full-Heusler Ru2TiGe: theory against experiment

Debye temperature: measured: 487 K (polycrystal, calorimetric, low-temperature heat capacity) | calculated: PBEsol 499.6 K; PET-OMAD-S (machine-learned potential) 497.3 K; r2SCAN 509.4 K; r2SCAN, from the elastic constants 512 K
Lattice constant a: measured: 6.034 Å (polycrystal, 300 K, powder X-ray diffraction) | calculated: r2SCAN0 5.992 Å; HSE06 6.01 Å; LDA 5.969 Å; MS2 6.023 Å; PBE 6.081 Å; AM05 6.003 Å; HSEsol 5.973 Å; PBEsol 6.012 Å; vdW-DF-cx 6.021 Å; PBE+D3 6.018 Å; SCAN 6.017 Å; rVV10 6.124 Å; r2SCAN 6.039 Å; PBE0 6.014 Å
Lattice thermal conductivity at 300 K: measured: 11.2 W/(m K) (thermal conductivity, polycrystal, 300 K, less the electrons' part, PPMS thermal transport) | calculated: r2SCAN 26 W/(m K)